Computed values

ZrAl₂CaO₆ (R3) by GAM → mean atomic volume 10.6 Å3/atom
TlAu (Pnma) by r2SCAN meta-GGA → mean atomic volume 24.0 Å3/atom
Cu₄Y₃Ge₄ (Immm), +1.5% uniaxial strain along [001] by r2SCAN meta-GGA → mean atomic volume 17.7 Å3/atom
Al₃CoRh₂Hf₃ (P-62m) by DFT (PBEsol) → mean atomic volume 16.2 Å3/atom
half-Heusler SnPtMn (F-43m) by HSE06 hybrid DFT → mean atomic volume 20.3 Å3/atom [lab value: volume = 20.47 Å³/atom (diffraction)]
C₄H₁₀ (P2₁/c) by rVV10 → mean atomic volume 7.5 Å3/atom
Ni₃IrGe₂Si₂ (Pm) by PET-OMat-S (machine-learned potential) → mean atomic volume 13.6 Å3/atom
tetragonal SrSnO3 (I4/mcm), +1.5% biaxial strain in the (001) plane by SevenNet-0 (machine-learned potential) → mean atomic volume 14.0 Å3/atom [lab value: unstrained SrSnO3 (Pnma): volume = 13.13 Å³/atom (diffraction)]
Hf₃Ba₄O₁₀ (I4/mmm), -3% uniaxial strain along [001] by DFT (PBEsol) → mean atomic volume 14.8 Å3/atom
NiLaMg (C2/m), at 2 GPa by PET-OMAD-S (machine-learned potential) → mean atomic volume 21.5 Å3/atom
MgTl₂Br₂Cl₂ (I4/mmm) by r2SCAN+SOC → mean atomic volume 29.3 Å3/atom
RuHfBr₆ (P-31m) by DFT-LDA → mean atomic volume 26.5 Å3/atom
AgCo₂Nb (Fm-3m) by DFT (PBEsol) → mean atomic volume 13.2 Å3/atom
Ni₂Ir₃GeSi₄ (Amm2) by DFT (PBEsol) → mean atomic volume 13.8 Å3/atom
Pt₂PdFe₂Mn (P4mm) by HSE06 hybrid DFT (remark: not the ground state; doubtful: the cell isn't fully relaxed) → mean atomic volume 14.7 Å3/atom
AgCuAsO₃ (Pc) by r2SCAN meta-GGA → mean atomic volume 12.8 Å3/atom